First-principles data

Q: What does HSE give for a neutral Cu interstitial in GaN (P42/mnm) (32-atom cell)?
A: The calculated widest gap near the Fermi level is 2.547 eV and the calculated gap between filled and empty levels is 0.000 eV.
In experiments on undoped GaN (phase not stated), the band gap is 3.4 eV (direct, approximate).

Task: estimate the r2SCAN+rVV10 result for neutral interstitial germanium (Ge_i) in ordered Ge0.4Si0.6 (I-4m2) (50-atom cell).
Answer: calculated widest gap near the Fermi level 0.557 eV and calculated gap between filled and empty levels 0.000 eV

Task: estimate the BLYP result for Cd4Zn2S5Te (Cm).
Answer: calculated widest gap near the Fermi level 0.291 eV and calculated gap between filled and empty levels 0.291 eV

Q: What does HSE give for Pb7S3Se4 (Cm)?
A: The calculated widest gap near the Fermi level is 0.817 eV and the calculated gap between filled and empty levels is 0.817 eV.

Task: estimate the TASK result for a tellurium-on-bromine substitution (Te_Br) in BaH5O3Br (P4/nmm) (1 in 4).
Answer: calculated widest gap near the Fermi level 4.247 eV and calculated gap between filled and empty levels 0.808 eV

Q: What does HSE12 give for As substituting for S (site 1 of 4) in HgZn5S4Se2 (P3m1) (1 in 16) (remark: doubtful: the run may have ended in a false, metastable or unconverged electronic or spin state)?
A: The calculated widest gap near the Fermi level is 1.873 eV, the net spin moment of the cell is 0.000 μB and the largest spin moment on one atom is 0.081 μB.

Task: estimate the WC result for a cadmium-on-mercury substitution (Cd_Hg) in Cu2HgSiS3Te (Cm) (1 in 4).
Answer: calculated widest gap near the Fermi level 0.271 eV and calculated gap between filled and empty levels 0.271 eV

Q: What does HSE12 give for a selenium-on-oxygen substitution (Se_O) (2-fold site) in ordered Rb1.5Na0.5WO4 (P-3m1) (1 in 24)?
A: The calculated widest gap near the Fermi level is 5.251 eV and the calculated gap between filled and empty levels is 5.251 eV.

Q: What does r²SCAN give for Cu substituting for Si in β-Y2Si2O7 (C2/m) (1 in 6)?
A: The calculated widest gap near the Fermi level is 4.103 eV and the calculated gap between filled and empty levels is 0.799 eV.

Q: What does HSE give for a neutral lithium interstitial (Li_i) in ordered BeHg0.5Zn0.5S2 (Cm) (32-atom cell)?
A: The calculated widest gap near the Fermi level is 1.551 eV, the calculated gap between filled and empty levels is 0.657 eV, the net spin moment of the cell is 1 μB and the largest spin moment on one atom is 0.192 μB.

Q: What does HSE give for a sodium-on-strontium substitution (Na_Sr) (10-fold site) in palmierite-type Sr3V2O8 (1 in 6)?
A: The calculated widest gap near the Fermi level is 4.237 eV and the calculated gap between filled and empty levels is 0.000 eV.
As measured, undoped Sr3V2O8 (R-3m) has a band gap of 3.45 eV (powder, 295 K, UV-visible diffuse reflectance).

Task: estimate the MN12-SX result for CdGaNO (Pca2_1).
Answer: calculated widest gap near the Fermi level 1.603 eV and calculated gap between filled and empty levels 1.603 eV

Q: What does r²SCAN give for Te substituting for Zn in ZnAl2O4 spinel (Fd-3m) (1 in 8)?
A: The calculated widest gap near the Fermi level is 2.041 eV and the calculated gap between filled and empty levels is 2.041 eV.

Task: estimate the r²SCAN result for a neutral fluorine vacancy defect (Vac_F) (2-fold site) in Ra2MgF6 (I4/mmm) (45-atom cell).
Answer: calculated widest gap near the Fermi level 4.876 eV and calculated gap between filled and empty levels 1.339 eV

Q: What does HISS give for MgPb6S7 (P-1)?
A: The calculated widest gap near the Fermi level is 1.417 eV and the calculated gap between filled and empty levels is 1.417 eV.

Q: What does HISS give for a sulfur-on-oxygen substitution (S_O) (4-fold site) in CaIrO3-type MgGeO3 (1 in 18)?
A: The calculated widest gap near the Fermi level is 3.770 eV and the calculated gap between filled and empty levels is 3.770 eV.
Experimentally, undoped MgGeO3 (Pbca) has an optical gap of 5.68 eV (polycrystal, 295 K, diffuse reflectance).

Q: What does HSE give for AgCuHgGeSe4 (I-4)?
A: The calculated widest gap near the Fermi level is 0.398 eV and the calculated gap between filled and empty levels is 0.398 eV.

Q: What does HISS give for a palladium-on-silicon substitution (Pd_Si) (site 3 of 3) in 6H-SiC (P6_3mc) (1 in 24) (remark: doubtful)?
A: The calculated widest gap near the Fermi level is 0.826 eV.
Measurements on undoped SiC (6H, P63mc) find a band gap of 3.03 eV.

Q: What does HSE give for a phosphorus-on-sulfur substitution (P_S) (site 2 of 3) in ordered Cd0.75Hg0.25S0.75Te0.25 (Pmm2) (1 in 12) (remark: doubtful: the k-mesh, or the interpolation on it, may be too coarse)?
A: The calculated widest gap near the Fermi level is 0.454 eV, the net spin moment of the cell is 0.995 μB and the largest spin moment on one atom is 0.184 μB.

Task: estimate the evGW0@r2SCAN result for Mg2CuGaS4 (I-42m).
Answer: calculated widest gap near the Fermi level 2.863 eV and calculated gap between filled and empty levels 2.863 eV

Task: estimate the HSE result for Ba2TaN3 (C2/c).
Answer: calculated widest gap near the Fermi level 3.000 eV and calculated gap between filled and empty levels 3.000 eV

Q: What does HSE give for a phosphorus-on-oxygen substitution (P_O) (2-fold site) in K3DyV2O8 (P-3m1) (12.5% P) (remark: not the ground state; doubtful: the run may have ended in a false, metastable or unconverged electronic or spin state)?
A: The calculated widest gap near the Fermi level is 1.990 eV, the calculated gap between filled and empty levels is 0.257 eV and the largest spin moment on one atom is 5.133 μB.

Task: estimate the HSE result for TiTcPtAl (F-43m).
Answer: calculated widest gap near the Fermi level 0.736 eV and calculated gap between filled and empty levels 0.736 eV

Task: estimate the MS0 result for K2FeGeTe4 (I-42m).
Answer: calculated widest gap near the Fermi level 0.455 eV and calculated gap between filled and empty levels 0.455 eV

Q: What does PBEsol0 give for Ga6AlCN6 (C2221) (far pair) (remark: doubtful: the moment doesn't fit the electron count, so bands are partly filled on this k-mesh)?
A: The calculated widest gap near the Fermi level is 2.617 eV, the calculated gap between filled and empty levels is 0.000 eV, the net spin moment of the cell is 0.667 μB and the largest spin moment on one atom is 0.146 μB.

Q: What does HSE give for a sulfur-on-selenium substitution (S_Se) (next to 2 Ti and 1 Zr) in a sheet of ordered Hf0.25Zr0.25Ti0.5Se2 (1 in 32)?
A: The calculated widest gap near the Fermi level is 0.663 eV and the calculated gap between filled and empty levels is 0.663 eV.

Task: estimate the r²SCAN result for a Zn substitutional on B in GaAl2BP4 (P3m1, no. 156) (1 out of 4).
Answer: calculated widest gap near the Fermi level 0.662 eV and calculated gap between filled and empty levels 0.000 eV

Q: What does CAM-B3LYP give for Al substituting for In (site 2 of 2) in In3GaAs2Sb2 (Amm2) (1 in 12) (remark: doubtful)?
A: The calculated widest gap near the Fermi level is 1.916 eV and the calculated gap between filled and empty levels is 1.916 eV.

Q: What does HSE give for Zn substituting for Li in Na2Li2RuO4 (C2/m) (1 in 6) (remark: not the ground state; doubtful)?
A: The calculated widest gap near the Fermi level is 0.660 eV.

Task: estimate the PBEsol+D3(BJ) result for RbTlO (C2/m).
Answer: calculated widest gap near the Fermi level 1.128 eV and calculated gap between filled and empty levels 1.128 eV

Task: estimate the DD-r2SCANH result for an oxygen-on-nitrogen substitution (O_N) in ordered YSc0.5Al0.5N2 (I-4) (6.25% O) (remark: doubtful: the moment doesn't fit the electron count, so bands are partly filled on this k-mesh).
Answer: calculated widest gap near the Fermi level 3.100 eV, calculated gap between filled and empty levels 0.000 eV, net spin moment of the cell 0.750 μB and largest spin moment on one atom 0.035 μB

Task: estimate the B3LYP result for Ba2CuSi2O7 (P-421m) (remark: doubtful).
Answer: calculated widest gap near the Fermi level 3.399 eV